Calculated properties

- Sn3VMo3SbO16 [No. 35]: r2SCAN meta-GGA mean atomic volume 11.6 Å3/atom
- Ba18Y11Mo6SbO54 [P-1]: r2SCAN meta-GGA mean atomic volume 15.2 Å3/atom
- Cs3Pd6Tl2Pb2Sn2 [No. 164]: r2SCAN+rVV10 mean atomic volume 35.0 Å3/atom
- BaSrScGaSnO3 [No. 129]: r2SCAN meta-GGA mean atomic volume 19.2 Å3/atom
- AgAu2Al6 [No. 164]: r2SCAN meta-GGA mean atomic volume 18.2 Å3/atom
- RaNi4O8 [No. 166]: r2SCAN+U mean atomic volume 14.1 Å3/atom
- La7Nb16N32 [No. 6]: r2SCAN meta-GGA mean atomic volume 12.7 Å3/atom
- LiP3H2 [No. 9]: r2SCAN meta-GGA mean atomic volume 16.6 Å3/atom
- Hf2Sn [No. 62]: r2SCAN meta-GGA mean atomic volume 21.5 Å3/atom
- NaY7C4 [No. 187]: r2SCAN meta-GGA mean atomic volume 23.5 Å3/atom
- CuVO3 [No. 12]: r2SCAN+U mean atomic volume 11.9 Å3/atom
- ordered Ba0.5Sr0.5Te [No. 166]: r2SCAN+rVV10 mean atomic volume 40.0 Å3/atom
- Nb2Cr3Ni7P11S2 [No. 156]: r2SCAN meta-GGA mean atomic volume 13.7 Å3/atom
- antifluorite dirubidium oxide [No. 225]: r2SCAN meta-GGA mean atomic volume 25.6 Å3/atom; vs measured: volume = 25.52 Å³/atom (diffraction)
- Mg3Si4O10(O2) [P-1]: r2SCAN+rVV10 mean atomic volume 11.9 Å3/atom
- NiFe3O6 [No. 1]: r2SCAN+U mean atomic volume 9.9 Å3/atom
- Hg(HF)F2·H2O [No. 12]: r2SCAN+rVV10 mean atomic volume 10.6 Å3/atom
- PbTiSnO6 [Pca21]: r2SCAN+rVV10 mean atomic volume 11.7 Å3/atom
- Ca4Rh3Cu3Ga2 [No. 166]: r2SCAN meta-GGA mean atomic volume 17.8 Å3/atom
- TiWO4 [No. 13]: r2SCAN+U mean atomic volume 12.2 Å3/atom
- SrLa3Cr2Ru2O12 [P1]: r2SCANh mean atomic volume 12.0 Å3/atom
- ZnSnF6 (zinc hexafluorostannate) [No. 148]: r2SCAN meta-GGA mean atomic volume 13.3 Å3/atom; vs measured: volume = 13.55 Å³/atom (diffraction)
- Sb2Te2S [No. 166]: HSE06+D3 mean atomic volume 27.6 Å3/atom
- Ca3Pd12Ag [Im-3m]: BEEF-vdW mean atomic volume 17.7 Å3/atom